First-principles data

Crystal	Space group	Method	Result	experimental value
NbTaC2	R-3m	the RPA on formation and cohesion (on r²SCAN's orbitals)	E_coh (RPA) 8.02 eV atom⁻¹; RPA energy of formation ΔEf -0.71 eV atom⁻¹	-
lautite (CuAsS)	-	the RPA on formation and cohesion (on r²SCAN's orbitals)	E_coh (RPA) 3.17 eV atom⁻¹; RPA energy of formation ΔEf -0.24 eV atom⁻¹	formation enthalpy -64.3 kJ/mol (at 298 K, by electromotive force measurements)
rock salt ZrN	Fm-3m	the RPA on formation and cohesion (on r²SCAN's orbitals)	E_coh (RPA) 7.20 eV atom⁻¹	cohesive energy 7.25 eV per atom (NaCl type)
ZrHf3O8	I-42m	the RPA on formation and cohesion (on r²SCAN's orbitals)	E_coh (RPA) 7.43 eV atom⁻¹	-
Cd4TeSe3	Pmm2	the RPA on formation and cohesion (on r²SCAN's orbitals)	E_coh (RPA) 2.35 eV atom⁻¹; RPA energy of formation ΔEf -0.68 eV atom⁻¹	-
As2S5	P-1	the RPA on formation and cohesion (on r²SCAN's orbitals)	E_coh (RPA) 2.78 eV atom⁻¹	-
SrAs2O6	P-31m	the RPA on formation and cohesion (on r²SCAN's orbitals)	E_coh (RPA) 4.49 eV atom⁻¹	-
Sr6BiAlB6O18	R-3	the RPA on formation and cohesion (on r²SCAN's orbitals)	E_coh (RPA) 5.87 eV atom⁻¹; RPA energy of formation ΔEf -2.97 eV atom⁻¹	-
SrMg2P2	P-3m1	the RPA on formation and cohesion (on r²SCAN's orbitals)	E_coh (RPA) 3.36 eV atom⁻¹; RPA energy of formation ΔEf -1.17 eV atom⁻¹	-
Sr6N3HBr2	P-3m1	the RPA on formation and cohesion (on r²SCAN's orbitals)	E_coh (RPA) 3.58 eV atom⁻¹; RPA energy of formation ΔEf -1.24 eV atom⁻¹	-
D022 Ni3Ta	-	the RPA on formation and cohesion (on r²SCAN's orbitals)	E_coh (RPA) 5.52 eV atom⁻¹; RPA energy of formation ΔEf -0.308 eV atom⁻¹	-
frankdicksonite (BaF2)	-	the RPA on formation and cohesion (on r²SCAN's orbitals)	E_coh (RPA) 5.21 eV atom⁻¹; RPA energy of formation ΔEf -4.126 eV atom⁻¹	cohesive energy 5.31 eV per atom (heats of formation), formation enthalpy -1207.1 kJ/mol (298 K)
Ti3HfN	Pmn21	the RPA on formation and cohesion (on r²SCAN's orbitals)	E_coh (RPA) 5.74 eV atom⁻¹	-
niggliite (SnPt)	-	the RPA on formation and cohesion (on r²SCAN's orbitals)	E_coh (RPA) 5.08 eV atom⁻¹	-
FeB-type HfSi	-	the RPA on formation and cohesion (on r²SCAN's orbitals)	E_coh (RPA) 6.15 eV atom⁻¹; RPA energy of formation ΔEf -0.74 eV atom⁻¹	formation enthalpy -142 kJ/mol (298 K)
Zr6C3O2	C2/m	the RPA on formation and cohesion (on r²SCAN's orbitals)	E_coh (RPA) 7.30 eV atom⁻¹	-
Al12Ru	Im-3	the RPA on formation and cohesion (on r²SCAN's orbitals)	E_coh (RPA) 3.67 eV atom⁻¹; RPA energy of formation ΔEf -0.194 eV atom⁻¹	-
SrB2O4	Pbcn	the RPA on formation and cohesion (on r²SCAN's orbitals)	E_coh (RPA) 6.17 eV atom⁻¹; RPA energy of formation ΔEf -2.95 eV atom⁻¹	-
NaBr	P63/mmc	the RPA on formation and cohesion (on r²SCAN's orbitals)	E_coh (RPA) 2.90 eV atom⁻¹; RPA energy of formation ΔEf -1.81 eV atom⁻¹	NaBr (Fm-3m): cohesive energy 2.95 eV per atom, formation enthalpy -359.9 kJ/mol (298 K, thermochemical tables)
Zr2Mo2C3	C2/m	the RPA on formation and cohesion (on r²SCAN's orbitals)	E_coh (RPA) 7.18 eV atom⁻¹	-
ThCr2Si2-type Ir2YSi2	-	the RPA on formation and cohesion (on r²SCAN's orbitals)	E_coh (RPA) 6.63 eV atom⁻¹; RPA energy of formation ΔEf -1.09 eV atom⁻¹	-
Ba3Ga3TaSi2O14	P321	the RPA on formation and cohesion (on r²SCAN's orbitals)	E_coh (RPA) 5.77 eV atom⁻¹; RPA energy of formation ΔEf -2.94 eV atom⁻¹	-
CoIn2	Fm-3m	the RPA on formation and cohesion (on r²SCAN's orbitals)	E_coh (RPA) 2.97 eV atom⁻¹	-
Co4ScGe6	I-42m	the RPA on formation and cohesion (on r²SCAN's orbitals)	E_coh (RPA) 4.29 eV atom⁻¹	-